Calculated properties

HfZr (R-3m) was studied in PBE, where its ΔH_f equals 0.06 eV/atom.

Within r2SCAN, RuNiGeSi (P21) is found to have a ΔH_f of -0.41 eV/atom.

Within SevenNet-l3i5 (machine-learned potential), SrPbHfTiO6 (Pmmm) is found to have a ΔH_f of -2.83 eV/atom.

SnSi4C5 (Imm2, #44) was studied in LDA (remark: doubtful: it includes the strain energy of another functional's geometry), where its ΔH_f equals 0.00 eV/atom.

Within PET-OMat-S (machine-learned potential), MgCdHgZnTe4 (I-4, #82) is found to have a ΔH_f of -0.49 eV/atom.

FeNi2 (I4/mmm) was studied in AM05 (remark: doubtful: it includes the strain energy of another functional's geometry), where its ΔH_f equals -0.02 eV/atom.

Hf3TiTe8 (P2/m, #10) was studied in PBE (remark: doubtful: it includes the strain energy of another functional's geometry), where its ΔH_f equals -0.76 eV/atom.

Within PBE, spinel cadmium aluminate (Fd-3m, #227) (remark: doubtful: it includes the strain energy of another functional's geometry) is found to have a ΔH_f of -2.54 eV/atom. When CdAl2O4 (Fd-3m) is measured, the formation enthalpy is -1917 kJ/mol (298 K, Kubaschewski's thermochemical tables).

IrO2 (P42/mnm) was studied in LDA (remark: doubtful: it includes the strain energy of another functional's geometry), where its ΔH_f equals -1.18 eV/atom. Measurements on it find a formation enthalpy of -57.7 kcal/mol (TiO2 type, 298 K).

Within SevenNet-l3i5 (machine-learned potential), InGa2Al2Sb2As3 (Cm, #8) is found to have a ΔH_f of -0.28 eV/atom.

SiGe (P21) was studied in PBEsol (remark: doubtful: it includes the strain energy of another functional's geometry), where its ΔH_f equals 0.02 eV/atom.

pyrite-type PtBi2 (Pa-3) was studied in PBEsol, where its ΔH_f equals -0.26 eV/atom.